Q: What does PBE give for AuCu4 [R-3m]?
A: The density of states within about 0.2 eV of the Fermi level is 0.320 states/eV per atom.

Q: What does LDA give for PbAs2S2Te2 [R3m]?
A: The lowest optical phonon at the zone centre (negative if imaginary) is -36.70 cm⁻¹.

Q: What does HSE06@PBE give for CdZn2HgSe2Te2 [Cmm2, #35] (strained +6.75% in shear between [010] and [100])?
A: The calculated band gap is 0.86 eV.

Task: estimate the r2SCAN result for a nanosheet of GeS (in the SnS lattice) (remark: doubtful: it relaxed to a cell whose proportions differ from the given one's by over 8%).
Answer: ionization energy 5.43 eV

Task: estimate the MACE-MPA-0 (machine-learned potential) result for Sc2Ag5Al [R-3m, #166] (uniaxially strained by -2% along [11-20]).
Answer: energy relative to the unstrained cell 0.519 meV/atom and uniaxial stress, positive in tension -0.415 GPa

Q: What does PET-MAD-S 1.6 (machine-learned potential) give for Pb2TiSnO6 [P4/mmm] (at 3 GPa)?
A: The volume is 12.7 Å³ per atom.

Task: estimate the PET-OMat-S (machine-learned potential) result for PtSiC [F-43m] (remark: without LO-TO splitting).
Answer: highest zone-center phonon 321 cm⁻¹

Task: estimate the PET-OMat-S (machine-learned potential) result for RbAg4In6 [P-6m2, #187] (at 2 GPa).
Answer: volume 24.2 Å³ per atom

Task: estimate the HSE06 result for polar orthorhombic HfO2 [Pca21, #29] (ε_biax = -1.5% in the (001) plane).
Answer: calculated band gap 6.03 eV
As measured, unstrained HfO2 (phase not stated) has a band gap of 6.0 eV.

Task: estimate the PBE result for SnGe2S2O4 [P1, #1].
Answer: calculated smallest direct gap 1.841 eV

Q: What does PBEsol give for CaAgO2 [Cmme, #67] (uniaxially strained by -1.2% along [001])?
A: The lattice constant a is 6.853 Å, the lattice constant b is 9.059 Å, the lattice constant c is 3.353 Å, the density is 5.742 g/cm³, the mean distance to the nearest neighbour is 2.191 Å and the shortest distance from Ag to its first shell of neighbours is 2.092 Å.

Q: What does PBEsol give for Sr2ZrTiO6 [Amm2]?
A: The calculated smallest direct gap is 3.204 eV.

Task: estimate the mBJ result for TaO2F [P42/mmc].
Answer: electron effective mass 0.77 electron masses

Task: estimate the PBE result for layered LiCoO2 [R-3m] (+0.5% uniaxial strain along [0001]).
Answer: mean transverse strain -0.072 %

Task: estimate the HSE06@PBE result for Mg3Be3Zn2S8 [C2/m, #12] (at 8 GPa).
Answer: calculated band gap 1.97 eV

Q: What does PBEsol give for PdNi [R-3m] (+2% biaxial strain in the (0001) plane, other dimensions held)?
A: The density of states within about 0.2 eV of the Fermi level is 1.608 states/eV per atom, the mean Fermi velocity is 2.861 10⁵ m/s, the spin polarisation near the Fermi level is -78.05 %, the largest spin moment on one atom is 0.870 μB, the energy relative to the unstrained cell is 13.93 meV/atom and the mean in-plane stress, positive in tension is 8.566 GPa.

Q: What does Buckingham (force field) give for TiO2(B) (ε_biax = +0.8% in the (001) plane)?
A: The volume is 12.1 Å³ per atom.
Measurements on unstrained TiO2 (P42/mnm) find a volume of 10.41 Å³/atom (diffraction).

Q: What does PBEsol give for GeC2O6 [C222, #21]?
A: The electron effective mass is 0.76 electron masses.

Q: What does r2SCAN give for NaAuO [Cmme] (remark: doubtful)?
A: The hole mass (harmonic mean over directions) is 1.492 m_e.

Task: estimate the vdW-DF2 result for L12 Fe3Ga [Pm-3m] (spins alternating (111) planes) (remark: doubtful: it includes the strain energy of another functional's geometry).
Answer: energy relative to the ferromagnetic start 284.3 meV per Fe atom

Q: What does PET-MAD-S 1.6 (machine-learned potential) give for Ti4PdPt3Sn4 [P-43m]?
A: The lowest optical phonon at the zone centre (negative if imaginary) is 77.16 cm⁻¹.

Q: What does PBEsol give for CdZn2Te3 [P3m1, #156]?
A: The elastic constant C33 is 86.67 GPa, the elastic constant C44 is 17.05 GPa, the Poisson's ratio (Hill average) is 0.319, the longitudinal speed of sound in a polycrystal is 3.565 km/s, the transverse speed of sound in a polycrystal is 1.840 km/s and the elastic Debye temperature is 197.4 K.

Task: estimate the MACE-MPA-0 (machine-learned potential) result for Rb2NiTe2 [Immm] (+2% uniaxial strain along [010]).
Answer: lowest optical phonon at the zone centre (negative if imaginary) 42.50 cm⁻¹

Task: estimate the PBEsol result for NbMoS2Se2 [P3m1] (+0.8% biaxial strain in the (0001) plane).
Answer: density of states within about 0.2 eV of the Fermi level 0.477 states/eV per atom